C8H9N3O2 (P-1): calculated and measured properties

Volume. Calculations give 8.66 Å³/atom with r2SCAN+rVV10. Measurements give 9.11 Å³/atom (120 K, diffraction).